DFT results

GW (G0W0 from HSE06) run on tetragonal Al2Se4Te [#87], under uniaxial strain of -1% in the [110] direction finished: calculated band-gap energy = 2.7 eV
HLE17 run on trigonal Nb-W-Mo compound Nb2W3Mo4 [#164], under biaxial strain of +1% in the (0001) plane, other dimensions fixed finished: calculated band-gap energy = 0.0 eV
DFT-r2SCAN run on orthorhombic Ga2Se3 (gallium sesquiselenide) [#44], lattice fixed to that of Ga2S3 finished: calculated band-gap energy = 1.4 eV [measured: unstrained Ga2Se3 (β, Cc): band gap = 1.96 eV (300 K, indirect, electroabsorption)]
r2SCAN+SOC run on cubic Mg-Ti-Ir-Ga compound MgTiIrGa [#216], under uniaxial strain of -1% in the [111] direction finished: calculated band-gap energy = 1.1 eV
DFT-HSE06 run on hexagonal WNbGe2 (tungsten niobium germanide) [#187] finished: calculated band-gap energy = 0.0 eV
SOGGA run on Ta4GaZnC2 [P-6m2] finished: calculated band-gap energy = 0.0 eV
HISS run on monoclinic Ag2CaS2Se2Si [#5] finished: calculated band-gap energy = 1.7 eV
HSE06+D3(BJ) run on monoclinic Br6HOs [#12], 2 GPa finished: calculated band-gap energy = 1.1 eV
DFT-r2SCAN run on Na2HgSe2 [I4/mmm], +1.6% biaxial strain in the (001) plane, other dimensions held finished: calculated band-gap energy = 1.5 eV
DFT-PBEsol run on TiTa2N [P4/nmm], on the lattice of TiV2N finished: calculated band-gap energy = 0.0 eV
HSE06+D3(BJ) run on rhombohedral InTe (indium(II) telluride) [#166], (0001)-plane biaxial strain: -0.8% finished: calculated band-gap energy = 1.0 eV [measured: unstrained InTe (I4/mcm): band gap = 0.22 eV (polycrystal, optical absorption)]
DFT-HSE06 run on rhombohedral YAuTe2 (yttrium gold telluride) [#166] finished: calculated band-gap energy = 1.7 eV
DFT-PBEsol run on elpasolite Cs2F6LuNa finished: calculated band-gap energy = 6.2 eV
HSE06+D3(BJ) run on monoclinic PdSnTe4 (palladium tin telluride) [#12], lattice fixed to that of PdSnSe4 finished: calculated band-gap energy = 0.0 eV
DFT (LDA) run on monoclinic ordered Sc0.5Ga0.5N [#8], ε = +2% along [010], all other strain components zero finished: calculated band-gap energy = 1.7 eV
HISS run on La2ZnAl3 [R-3m] finished: calculated band-gap energy = 0.0 eV
HISS run on tetragonal Ag2HgSe4Si [#121] finished: calculated band-gap energy = 1.3 eV
evGW0@r2SCAN run on GaAl2N3 [Immm], -0.75% biaxial strain in the (010) plane finished: calculated band-gap energy = 4.6 eV [measured: GaAl2N3 (alloy, P63mc): band gap = 4.87 eV (film, optical transmittance and reflectance)]
DFT-HSE06 run on Tl2Ga2AlAs5 [I-4m2] finished: calculated band-gap energy = 0.2 eV
RS-DDH run on Mg3Zn2O5 [Immm] finished: calculated band-gap energy = 5.3 eV
DFT-r2SCAN run on alpha-cristobalite SiO2 [P41212], +2% uniaxial strain along [001] finished: calculated band-gap energy = 6.3 eV [measured: unstrained SiO2 (α-quartz, P3121): band gap = 8.9 eV]
TM run on cubic spinel trigermanium tetranitride, 2.5 GPa finished: calculated band-gap energy = 2.3 eV
DFT-HSE06 run on monoclinic AlNbO4 [C2/m] finished: calculated band-gap energy = 5.1 eV
DFT-HSE06 run on tetragonal GeIn4P2S [#121] finished: calculated band-gap energy = 1.0 eV